Calculated properties

WSi2P4 [P63/mmc]
functional: HSE06
calculated minimum direct energy gap: 0.76 eV

KCuTe [P6_3/mmc]
functional: HSE06
calculated minimum direct energy gap: 1.74 eV

Rb2Sn2O3 [Pmmn]
functional: HSE06
calculated minimum direct energy gap: 1.91 eV

KCaH3 [Pnma]
functional: HSE06
calculated minimum direct energy gap: 4.53 eV

InGa2N3 [Cmc21]
functional: HSE06
calculated minimum direct energy gap: 2.19 eV
crystallographic density Dx: 6.52 g/cm³
energy relative to competing phases: 37 meV atom⁻¹

SrCa2CdO4 [Cmmm]
functional: HSE06
calculated minimum direct energy gap: 4.56 eV

ordered PbHf0.5Ti0.5O3 [P4mm]
functional: HSE06
calculated minimum direct energy gap: 3.90 eV

KZn2F5 [Cmmm]
functional: HSE06
calculated minimum direct energy gap: 7.41 eV

CsScO2 [P6_3/mmc]
functional: HSE06
calculated minimum direct energy gap: 4.39 eV

K3RhH4F10 [P1]
functional: HSE06
calculated minimum direct energy gap: 4.68 eV

Rb2MgGeCl6 [P2_1]
functional: r2SCAN+rVV10
calculated minimum direct energy gap: 3.09 eV

LiSn2Br5 [C2/c]
functional: r2SCAN+rVV10
calculated minimum direct energy gap: 2.87 eV

Na2Pb2O3 [C2]
functional: r2SCAN
calculated minimum direct energy gap: 2.33 eV

ZrBr2Cl2 [P2/c]
functional: HSE06+D3
calculated minimum direct energy gap: 4.11 eV
crystallographic density Dx: 3.63 g/cm³
energy relative to competing phases: 1 meV atom⁻¹

GaAsO4 [P2_1/c]
functional: HSE06
calculated minimum direct energy gap: 3.21 eV

LiVMo3O12 [R3]
functional: r2SCAN+rVV10
calculated minimum direct energy gap: 2.50 eV

SiAsH [Cmc21]
functional: HSE06+D3
calculated minimum direct energy gap: 2.76 eV
crystallographic density Dx: 3.55 g/cm³

K2WS4 [Pnma]
functional: HSE06
calculated minimum direct energy gap: 2.57 eV
bandgap calculated with spin–orbit coupling (SOC): 2.57 eV

AgI [R3m]
functional: HSE06
calculated minimum direct energy gap: 2.02 eV
measured: AgI (wurtzite, P63mc): band gap = 2.8 eV (300 K)

Na4AsH [I41/a]
functional: HSE06
calculated minimum direct energy gap: 1.79 eV

RbBeB3N4 [Pmm2]
functional: r2SCAN
calculated minimum direct energy gap: 2.80 eV

K2BaSnTe4 [I-42m]
functional: HSE06
calculated minimum direct energy gap: 1.57 eV

Rb2SnTe5 [I4/mcm]
functional: PBE
calculated minimum direct energy gap: 0.66 eV

Ho2ScTaO7 [Imma]
functional: r2SCAN
remark: 4f levels left out
calculated minimum direct energy gap: 3.30 eV

Rb2PdI2Br4 [I4/mmm]
functional: HSE06
calculated minimum direct energy gap: 1.31 eV

NaF3 [R-3m]
functional: HSE06
calculated minimum direct energy gap: 4.25 eV

CsMgCl3 [P63/mmc]
functional: HSE06
calculated minimum direct energy gap: 6.80 eV
measured: band gap = 8.5 eV

B1 CsF
functional: HSE06
calculated minimum direct energy gap: 7.54 eV

BaHfSeS2 [Pnma]
functional: r2SCAN
calculated minimum direct energy gap: 1.37 eV

ordered Ga2Ge0.5Si0.5Te [P-42c]
functional: HSE06
calculated minimum direct energy gap: 1.18 eV

LiCuI2 [I-42d]
functional: HSE06
calculated minimum direct energy gap: 3.72 eV

SrS3 [P-421m]
functional: HSE06
calculated minimum direct energy gap: 2.60 eV
crystallographic density Dx: 3.39 g/cm³
energy relative to competing phases: 66 meV atom⁻¹